Computed values

Sb3Se2 (R-3m); HSE06; mean atomic volume 27.8 Å^3/atom
In$_{4}$NAs$_{3}$ (R3m, No. 160), (0001) biaxial strain, ε$_{∥}$ = -2.4%, ε$_{⊥}$ = 0; PBEsol; calculated energy gap 0.00 eV
Ag$_{3}$Al (P$\bar{6}$m2, No. 187); HSE06; calculated energy gap 0.00 eV
scheelite SrWO4 (I41/a), +1.5% uniaxial strain along [110], other dimensions held; r2SCAN; E(ε) − E(0) 1.357 meV atom⁻¹; uniaxial stress (tension positive) 1.921 GPa
MgLa2SiO6 (C2/m); PBEsol; orientationally averaged effective hole mass (harmonic average) 1.674 m₀; VRH shear modulus G 52.50 GPa; Hill Young's modulus E$_{H}$ 143.3 GPa; ν$_{VRH}$ 0.364; polycrystalline P-wave velocity 6.169 km/s
Pb$_{2}$AlTaO$_{6}$ (Fm$\bar{3}$m, No. 225), at p = 4.5 GPa; GAM; lowest q = 0 optical phonon frequency ν$_{opt}$ (minus sign if imaginary) 47.50 cm⁻¹
Mg$_{2}$Cd$_{2}$BeSe$_{5}$ (Imm2, No. 44); PBEsol; shear sound speed (polycrystalline) 2.020 km/s; Debye characteristic temperature from elastic data 231.8 K
La$_{2}$SbSe (C2/m, No. 12); r2SCAN+SOC; mean atomic volume 31.8 Å^3/atom
Mg$_{2}$SnGeO$_{6}$ (R3, No. 146); PBEsol; calculated energy gap 3.15 eV
BAl2PAs2 (Immm); PBEsol; K$_{0}$ 95 GPa
ZnAu$_{3}$ (Pm$\bar{3}$m, No. 221); HSEsol; second-order elastic constant C$_{44}$ 41.06 GPa; ν$_{VRH}$ 0.419; polycrystalline P-wave velocity 3.403 km/s; shear sound speed (polycrystalline) 1.267 km/s; Debye characteristic temperature from elastic data 169.2 K
K4AuHCl2 (P2/m); r2SCAN; formation enthalpy -1.22 eV atom⁻¹
BaHBrCl (Pm), at 1 GPa; r2SCAN; mean atomic volume 26.3 Å^3/atom
Hg$_{2}$SnGeAs$_{4}$ (I$\bar{4}$2m, No. 121); HSE06; electronic density of states near the Fermi level (within about 0.2 eV) 0.037 states/eV per atom
PdNi$_{3}$Si$_{4}$ (Amm2, No. 38); HSE06 (remark: doubtful: it includes the strain energy of another functional's geometry); formation enthalpy -0.49 eV atom⁻¹
ZrSi2CGe2 (Imm2), -3% biaxial strain in the (100) plane; r2SCAN (remark: doubtful); E(ε) − E(0) 15.16 meV atom⁻¹
Li2BaCaSb2 (P-3m1); PBEsol (remark: doubtful: it relaxed to a cell whose proportions differ from the given one's by over 8%); Γ-point frequency of the computational cell's topmost phonon branch 380.3 cm⁻¹
BaSr3O4 (Pm-3m), +2% biaxial strain in the (001) plane, other dimensions held; optB88-vdW; E(ε) − E(0) 8.943 meV atom⁻¹; average in-plane normal stress (+ tensile, − compressive) 3.677 GPa
SnGe$_{5}$ (Imm2, No. 44); HSEsol (remark: doubtful); calculated energy gap 0.38 eV
SnGeSi (P$\bar{3}$m1, No. 164); PBEsol (remark: without LO-TO splitting); highest-frequency Γ mode without LO–TO splitting 407 cm⁻¹
TiAu$_{3}$ (I4/mmm, No. 139); HSE06; calculated energy gap 0.00 eV
AgTaWMo (Pm, No. 6); r2SCAN; volumetric mass density 14.19 g/cm3; mean nearest-neighbour (NN) spacing 2.697 angstrom; unit-cell parameter a 2.706 angstrom; unit cell dimension b 4.499 angstrom; c 5.591 angstrom; cell angle beta (conventional cell) 102.1 °
stannite Cu$_{2}$CdSiTe$_{4}$ (I$\bar{4}$2m, No. 121), -1% strain applied along the [100] axis; sX-LDA; calculated energy gap 1.27 eV
NaCdP (F$\bar{4}$3m, No. 216); PBEsol; formation enthalpy -0.29 eV atom⁻¹
PdAg$_{4}$Sn (C2/m, No. 12); MACE-MPA-0 (machine-learned potential); mean atomic volume 18.3 Å^3/atom
AgAuSnO$_{2}$ (C2/c, No. 15); DD-r2SCANH; calculated energy gap 1.58 eV
HfZrPt$_{2}$Ga$_{4}$ (Amm2, No. 38), at p = 4 GPa; LDA; electronic density of states near the Fermi level (within about 0.2 eV) 0.379 states/eV per atom
Ga (R$\bar{3}$m, No. 166); r2SCAN+SOC; electronic density of states near the Fermi level (within about 0.4 eV) 0.227 states/eV per atom
FrNS$_{3}$ (R3m, No. 160); HSE06; formation enthalpy 0.05 eV atom⁻¹
fergusonite LaNbO4 (C2/c), -0.8% uniaxial strain along [001]; r2SCAN (remark: without LO-TO splitting); highest-frequency Γ mode without LO–TO splitting 802 cm⁻¹ [measured: unstrained LaNbO4 (monoclinic fergusonite, C2/c): highest zone-centre phonon = 803.4 cm⁻¹ (powder, 300 K, Raman spectroscopy)]
Ti$_{2}$MoS$_{5}$Se (Cm, No. 8); r2SCAN+D3(BJ); mean bond length between the Ti site and its 6 nearest neighbours 2.439 angstrom
LaZrCu$_{2}$Ga$_{2}$ (P$\bar{6}$m2, No. 187); HSE06; formation enthalpy -0.51 eV atom⁻¹